Computed values

LuVHg [Fmm2], under biaxial strain of -3% in the (010) plane, other dimensions fixed by GGA-PBEsol => magnetization M 0.0 μB per atom
MnCrO4, nanosheet by GGA-PBEsol (remark: doubtful) => magnetization M 0.8 μB per atom
Co2SiO4 [Fd-3m], (001) biaxial strain, ε = -1.5% by GGA-PBE => magnetization M 0.9 μB per atom
RbCd4VO7 [P63mc] by PBE+U => magnetization M 0.0 μB per atom
MnFe2Co4Ni5 [Pmm2] by LDA => magnetization M 1.4 μB per atom
SmB5P [P4mm], +3.6% strain applied along the [001] axis by GGA-PBE => magnetization M 0.8 μB per atom
MnFeNi6 [P4/mmm], (001) biaxial strain, ε = -0.8% by GGA-PBE => magnetization M 1.2 μB per atom
LaCrBC [P4_1] by GGA-PBE => magnetization M 0.5 μB per atom
B2 NiMn, under an applied pressure of 20 GPa by GGA-PBEsol => magnetization M 2.1 μB per atom
Mn2Cd3Ga7 [C2/m] by GGA-PBE => magnetization M 0.0 μB per atom
AgCo [P-6m2], cell parameters taken from RhCo by GGA-PBEsol => magnetization M 0.8 μB per atom
spinel CdCr2S4, under biaxial strain of +1% in the (001) plane, other dimensions fixed by GGA-PBEsol => magnetization M 0.9 μB per atom; vs experimental value: unstrained CdCr2S4 (Fd-3m): saturation moment per atom 0.8571 μB
Mn5Se8 [C2/m] by GGA-PBEsol => magnetization M 0.2 μB per atom
C14 ZrMn2 [P63/mmc] by GGA-PBEsol => magnetization M 0.3 μB per atom
PbNi2V2O8 [R-3] by PBE+U => magnetization M 0.0 μB per atom
Eu2Cu6P5 [I4/mmm] by PBE+U => magnetization M 1.1 μB per atom
RhCoAs [Pnma], +2.4% uniaxial strain along [010] by GGA-PBEsol => magnetization M 0.1 μB per atom
fcc Fe [Fm-3m] by GGA-PBEsol (remark: not the ground state) => magnetization M 0.8 μB per atom; vs experimental value: Fe (fcc, Fm-3m): saturation moment per atom 2.5 μB (film, metastable fcc, epitaxial, high-spin, lattice constant 3.65 A)
W6Ni16Si7 [Fm-3m] by GGA-PBE => magnetization M 0.0 μB per atom
4H-BaMnO3, (11-20) biaxial strain, ε = -3% by GGA-PBEsol (remark: not the ground state; doubtful: the k-mesh, or the interpolation on it, may be too coarse) => magnetization M 0.6 μB per atom
MnTe [P6_3/mmc], (0001) biaxial strain, ε = +2% by GGA-PBEsol => magnetization M 0.0 μB per atom
RbK2Fe2F7 [I4/mmm] by PBE+U => magnetization M 0.0 μB per atom
TbCoGa5 [P4/mmm], (100) biaxial strain, ε = +2.4% by GGA-PBE => magnetization M 0.8 μB per atom
FeCoPdNi [Pmm2], on the lattice of FePtPdNi by GGA-PBE => magnetization M 1.4 μB per atom; vs experimental value: unstrained Fe0.25Co0.25Ni0.25Pd0.25 (alloy, Fm-3m): saturation moment per atom 1.458 μB (50 K, isothermal magnetization curve)